GaNb₅Si₂ in No. 140 by r2SCAN => volumetric mass density 7.47 g/cc, ΔE vs. competing phases -26 meV per atom, E_coh per atom 6.20 eV per atom, density of states at the Fermi level 0.28 per eV per atom
Nb₄CoSe₈ in No. 194 by r2SCAN => volumetric mass density 6.63 g/cc, ΔE vs. competing phases -9 meV per atom, E_coh per atom 4.85 eV per atom, density of states at the Fermi level 0.31 per eV per atom
dimagnesium carbide (Mg₂C) in No. 225 by the study of doping limits (r²SCAN, against HSE06's band edges) => n-type doping limit below the conduction band minimum -0.05 eV, E_pin(p-type) − E_VBM 0.19 eV, higher of the two doping limits, each measured into the gap from its band edge 0.19 eV
CoMgAs₂O₇ in No. 1 by r²SCAN+U => rigidity modulus 52 GPa, Young's modulus 135 GPa
In₅CuDy in No. 123 by LDA => volumetric mass density 8.81 g/cc, ΔE vs. competing phases 36 meV per atom, density of states at the Fermi level 0.39 per eV per atom
Ir₃MnDy₂ in No. 194 by r²SCAN, from the Fermi surface => average plasma frequency 1.69 eV
Ni-diopside (NiCaSi₂O₆) by r²SCAN+U, with HSE06's ε∞ => top of the phonon spectrum at Γ with the LO–TO correction applied 1128 cm⁻¹
ordered InTe₀.₅Se₀.₅ in No. 160 by r2SCAN => computed energy band gap 0.70 eV
(133̄)-oriented CuSi₂P₃ surface in No. 9 by r²SCAN+rVV10 => surface energy γ 1.13 J m⁻²
Sn₂AgCoSc₂ in No. 26 by r²SCAN+rVV10 => volumetric mass density 6.92 g/cc, ΔE vs. competing phases 61 meV per atom, E_coh per atom 4.37 eV per atom, density of states at the Fermi level 0.45 per eV per atom
zinc metagermanate ilmenite by r2SCAN => volumetric mass density 6.26 g/cc, ΔE vs. competing phases 16 meV per atom, E_coh per atom 4.53 eV per atom
CuHfSiAs in No. 129 by r2SCAN => volumetric mass density 9.05 g/cc, ΔE vs. competing phases 11 meV per atom, E_coh per atom 5.06 eV per atom, density of states at the Fermi level 0.15 per eV per atom
Al₇Ga₁₆In₈BiO₄₈ in No. 5 by r²SCANh => net magnetic moment μ 0.00 Bohr magnetons per atom
stannite-type GaZn₂CuSe₄, gap: HSE06, wavelength: 589, thickness: 500 by r²SCAN with independent particles and HSE06's gap, where absorption reaches 1 per μm => optical absorption edge taken at α = 1 μm⁻¹ 1.84 eV
Ca2AlF7 in Pnma by r2SCAN => atomic volume 12.8 Å³/atom; vs expt.: volume 12.84 Å³/atom (diffraction)
AuCu3-type ScIn3 in Pm-3m, dilute Cr solute by r2SCAN => solution energy of Cr on the In site 0.19 eV, enthalpy of solution of Cr substituting for In at the solubility limit 0.19 eV, volume change per Cr atom substituting for In -10.3 Å³, Cr_In–vacancy binding energy -0.04 eV
inverse spinel zinc orthostannate in No. 74 by r²SCAN (on a learned potential's structures, which DFT didn't relax again where its forces were small, with any size correction from that potential's own relaxations) => migration energy Em of H_i along the easiest route 0.202 eV
(100)-oriented CuAu-ordered In₀.₅Ga₀.₅P surface by r²SCAN+rVV10 (remark: from the mean of two faces 0.3 eV apart) => E_vac − E_CBM (semilocal DFT) 3.98 eV, IE (semilocal DFT) 5.37 eV
InSbBr₆ in No. 5 by HSE06 => computed energy band gap 2.95 eV
(012)-oriented NbYN₂ surface in No. 62 by r2SCAN => E_vac − EF 2.68 eV
Sr2TeS in R-3m by HSE06 => computed energy band gap 2.41 eV
barium tungstate-II by r²SCAN+rVV10 => computed energy band gap 4.03 eV
Y2O2(SeO3) in P21/c by the study of doping limits (r²SCAN, against HSE06's band edges) => n-type doping limit below the conduction band minimum 2.42 eV
(011̄5)-oriented PbTlRh₃S₂ surface in No. 166 by r²SCAN+rVV10 => E_vac − EF 4.62 eV
Ca5Ge3O in I4/mcm by r2SCAN => rigidity modulus 32 GPa, Young's modulus 77 GPa
spinel ZnGa2O4 in Fd-3m, neutral O vacancy by HSE06 => net magnetic moment of the vacancy supercell relative to the pristine supercell 0.00 μB
Bi₄As₂Se₃ in No. 164, Ge_Bi defect by the study of a defect in HSE06 (with r²SCAN+rVV10's lattice and size correction) => HSE06 donor ionization energy 0.36 eV, acceptor transition level of the defect above the valence band maximum (HSE06) 0.29 eV, min(ET − EV, EC − ET) for the deepest defect level in HSE06 0.29 eV
(001)-oriented VZrN surface in No. 129 by RPBE => oxygen adsorption energy calculated with the RPBE functional 0.07 eV, CO adsorption energy (RPBE) -0.49 eV, RPBE adsorption energy of O relative to that of CO 0.56 eV
HfZnF₆ in No. 148 by r²SCAN+rVV10 => electron density-of-states effective mass 0.57 m0, hole DOS mass 11.03 m0, smallest vertical gap to the next band up among states near the conduction band edge 0.85 eV, m*e along the lightest axis 0.55 m0, effective electron mass mn* in the direction of largest mass 0.59 m0, splitting between the spin-up and spin-down conduction band minima 0.00 eV
Ga₇ScBi₂₄O₄₈ in No. 8 by r²SCANh => atomic volume 15.7 Å³/atom
Ruddlesden-Popper strontium orthotitanate by r2SCAN => heat of formation -3.34 eV per atom; vs expt.: formation enthalpy -2287.4 kJ/mol (298 K)
calcium diantimonide (CaSb₂) in No. 11 by r²SCAN+rVV10 => net magnetic moment μ 0.00 Bohr magnetons per atom